Calculated properties

compound	symmetry	case	theory	volume [Å³ per atom]	measured
MgTiIr2	Fm-3m	-	DFT (PBEsol)	14	-
Mg2Sc3TiC2Sn2	Fmmm	-	SevenNet-0 (machine-learned potential)	18	-
Ti4LiCu	Cmmm	-	MACE-MPA-0 (machine-learned potential)	16	-
MgSnHg2S4	I-42m	-	HISS	26	-
BaSrCdSb2	Cmc2_1	-	DFT (PBEsol)	34	-
SrIrZn2	R3m	under biaxial strain of -4.5% in the (0001) plane	HSE06 hybrid DFT	21	-
MgNb2Si2	P4/mbm	-	optB88-vdW	16	-
TlIn3H4S4	P1	-	HSE06+D3(BJ)	22	-
La6Sb3Se2S	C2/m	[010] axis strained uniaxially by -1.5%	DFT (PBEsol)	30	-
CdZnSSe	P-4m2	-	DFT (PBEsol)	23	-
elemental silicon (Si)	C2/m	-	spline MEAM (force field)	20	Si (Fd-3m): volume = 20.02 Å³/atom (diffraction)
Mg4LaAl3	P4/mmm	-	DFT (PBEsol)	24	-
BaSrGa4	F-43m	-	MACE-MPA-0 (machine-learned potential)	25	-
A15 Nb3Rh	-	under biaxial strain of -2% in the (111) plane	MACE-MPA-0 (machine-learned potential)	17	unstrained Nb3Rh (Pm-3n): volume = 16.73 Å³/atom (diffraction)
ullmannite-type IrSbSe	P2_13	-	DFT-LDA	19	-
SrMgNH	R3m	-	DFT (PBEsol)	15	-
TiAg	Pmma	-2.4% biaxial strain in the (010) plane	HSE03	17	unstrained TiAg (P4/mmm): volume = 17.17 Å³/atom (diffraction)
α-trisilicon tetranitride	P31c	-	DFT (PBEsol)	11	volume = 10.49 Å³/atom (diffraction)
ordered SiSe0.5S1.5	C2	-	r2SCAN meta-GGA	23	-
Zr2Ti2AsSb	I4mm	-	WC	19	-
InAl2P3	I-4m2	under biaxial strain of +2% in the (001) plane	r2SCAN meta-GGA	22	-
MgCd2Hg2Te5	I-4m2	-	vdW-DF3-opt2	35	-
Ge2N2O	Cmc2_1	-	MACE-MPA-0 (machine-learned potential)	14	volume = 13.68 Å³/atom (diffraction)
barium triselenide (BaSe3)	Cmcm	-	rev-vdW-DF2	34	BaSe3 (P-421m): volume = 28.15 Å³/atom (diffraction)
Zr2TaB6	P6/mmm	-	SevenNet-0 (machine-learned potential)	10	-
CaZn3Al4	P4/mmm	-	HSE06 hybrid DFT	19	-
Mg3Ir2Ag	P4/mmm	-	DFT (PBEsol)	16	-
InCdBiBr2Cl4	C2	-	r2SCAN+SOC	33	-
V2MoO8	Cmm2	[001] axis strained uniaxially by -1%	DFT (PBEsol)	13	unstrained V2MoO8 (Cmm2): volume = 13.18 Å³/atom (diffraction)
MAX-phase niobium gallium carbide	-	under biaxial strain of -1.2% in the (11-20) plane	r2SCAN meta-GGA	14	-
TaS2	R-3m	-1.6% uniaxial strain along [1-100]	r2SCAN+D3(BJ)	20	unstrained TaS2 (Fmm2): volume = 35.06 Å³/atom (diffraction)
lanthanum diselenide (LaSe2)	Immm	under biaxial strain of +1.5% in the (010) plane	HSE06 hybrid DFT	30	-